Simulation summary

LaCeAu₂Sb₂Bi₂ in Pmm2, No. 25, superlattice period 1 + 1 by MACE-MPA-0 (machine-learned potential) → heat of formation -0.67 eV atom⁻¹
HgAsP in Pbcm, No. 57, superlattice period 2 + 2 by PBEsol → mean atomic volume 22.1 Å^3/atom
TaNbMn₂Fe₂ in Imm2, No. 44, superlattice period 1 + 1 by PBEsol → heat of formation -0.23 eV atom⁻¹
La4Se3S3 in P-1, 2 + 2 superlattice by TPSSh → strong-absorption onset (α = 10 μm⁻¹) 2.820 eV, reflectance at 589 nm 26.63 %, 589 nm refractive index 3.127, extinction coefficient κ (λ = 589 nm) 0.122, 193 nm refractive index 2.160, extinction coefficient κ (λ = 193 nm) 2.157
LiAuSe in Cmcm, No. 63 by PBEsol (remark: doubtful: it relaxed to a cell whose proportions differ from the given one's by over 8%) → heat of formation -0.56 eV atom⁻¹
In in R3̄m, No. 166 by PET-OMat-S (machine-learned potential) → mean atomic volume 28.1 Å^3/atom; vs lab value: In (I4/mmm): volume 26.02 Å³/atom (diffraction)
Ta₄Pt₄SiGe₃ in Pm, No. 6 by PBEsol → density of states within about 0.4 eV of the Fermi energy 0.515 states/eV per atom
La2Pd4Sb2AsP in P21/m, 2 + 2 superlattice by r2SCAN → heat of formation -1.03 eV atom⁻¹